GGA-PBEsol predicts that VMoN [I41md] has a phonon-limited basal-plane resistivity at 300 K of 31.91 μΩ cm, a phonon-limited resistivity along the c axis at 300 K of 31.41 μΩ cm, an electron-phonon coupling strength λ of 0.399 and an electron mean free path at 300 K of 5.059 nm. As measured, Mg3As2 (Pn-3m) has a volume of 22.70 Å³/atom (diffraction). PET-OMAD-S (machine-learned potential) predicts that trigonal magnesium arsenide has a mean atomic volume of 21.0 A^3/atom.